Computed values

- thallium mercury bromide (Tl<sub>2</sub>HgBr<sub>4</sub>) in #12, (1 1 0) facet, 8.4 Å thin film: DFT (PBEsol) EA 3.57 eV
- body-centered cubic gold: DFT (PBEsol) density of states within about 0.4 eV of the Fermi energy 0.278 states/eV per atom
- TiVFeCo in F-43m: PBEsol+DMFT largest local d moment surviving at long times in the paramagnet 0.716 Bohr magnetons, maximum instantaneous local moment of a d shell 1.964 Bohr magnetons
- TaW<sub>3</sub>S<sub>4</sub>Se<sub>4</sub> in #6, Sb<sub>W</sub> (site 3 of 3), substitution level 1/6: rVV10 density of states within about 0.4 eV of the Fermi energy 0.417 states/eV per atom
- MgSc5Cu6 in Immm: PET-OMat-S (machine-learned potential) volume 17.0 A^3/atom
- CrPt<sub>2</sub>Pd intermetallic in #123, neutral Pt<sub>Cr</sub>, periodic cell with 32 atoms: DFT (PBEsol) average outward displacement of the defect's nearest neighbors 0.037 Å, displacement d<sub>max</sub> of the most displaced host atom 0.040 Å
- barium zinc germanide (BaZnGe) in #194, (11-20) facet, 8.8 Å thin film: hybrid DFT (HSE06) calculated bandgap 0.54 eV
- K2NaNbSe4, (100) film, about 12 Å thick (on the ordered crystal's own axes): TM valence band maximum below the vacuum level 5.64 eV
- Cs<sub>2</sub>PdBi<sub>2</sub> intermetallic in #63, (0 1 0) facet, 22.7 Å thin film: r2SCAN+D3(BJ) valence band maximum below the vacuum level 2.38 eV
- Co<sub>14</sub>AgRh intermetallic in #8: MACE-MPA-0 (machine-learned potential) bulk elastic modulus 186 GPa
- copper aluminum ditelluride (CuAlTe<sub>2</sub>) in #156: DFT (PBEsol) volume 27.0 A^3/atom
- NiPo in P63/mmc, neutral Po vacancy, 32-atom cell: r2SCAN-L density of states within about 0.4 eV of the Fermi energy 0.700 states/eV per atom
- titanium boride (Ti<sub>3</sub>B<sub>2</sub>) in #127, neutral C<sub>i</sub>, boron-rich, 30 atoms/cell: DFT (PBEsol) E<sub>f</sub> -0.15 eV
- CuSe2Cl in P21/c: HSE06+D3(BJ) calculated smallest direct gap 1.648 eV [experimental value: optical gap 1.6 eV (single crystal, 298 K, spectral reflectance)]
- Bi2Se2Te in C2/m: rev-vdW-DF2 volume 30.9 A^3/atom [experimental value: Bi2Se2Te (R-3m): volume 29.43 Å³/atom (diffraction)]
- Cs<sub>2</sub>RhF<sub>4</sub>Cl<sub>2</sub> in #139: SevenNet-l3i5 (machine-learned potential) (remark: without LO-TO splitting) top zone-centre optical mode 470 cm-1
- Pt<sub>4</sub>Ni<sub>5</sub> intermetallic, film with its surfaces parallel to the (100) planes, ~8 Å thick ({110} of the parent cubic lattice), outermost Ni replaced by Fe: hybrid DFT (HSE06) (remark: doubtful: the cells may be in different spin or electronic states, so their differences needn't come from the stated change) density of states within about 0.2 eV of the Fermi energy 0.318 states/eV per atom, spin polarisation of the electronic states near the Fermi level -18.72 %, largest on-site spin moment 3.605 Bohr magnetons
- manganese aluminum silicide (Mn<sub>2</sub>AlSi) in #139, (1 0 0) facet, 5.6 Å thin film: DFT (PBEsol) net magnetization 1.29 μ_B/atom
- Sc3Zr in P4/mmm: vdW-DF2 density of states within about 0.2 eV of the Fermi energy 1.631 states/eV per atom, mean Fermi velocity ⟨v<sub>F</sub>⟩ 2.165 10⁵ m/s
- PtCo<sub>2</sub>Cu<sub>3</sub> intermetallic in #6: DFT (r2SCAN) net magnetization 0.65 μ_B/atom
- neptunium arsenide (NpAs) in #225, (0 0 1) facet, 8.6 Å thin film: PBEsol+SOC work function φ 3.61 eV
- AcSCl in #216, (1 1 0) facet, 12.3 Å thin film: HISS calculated bandgap 4.54 eV
- strontium calcium ruthenium oxide (Sr<sub>2</sub>CaRuO<sub>6</sub>) in #225: DFT (LDA) (remark: not the ground state) net magnetization 0.00 μ_B/atom
- rhombohedral LAO, Ni<sub>Al</sub>, dopant: Ni, 7.14%: vdW-DF2 calculated energy gap between occupied and unoccupied states 0.000 eV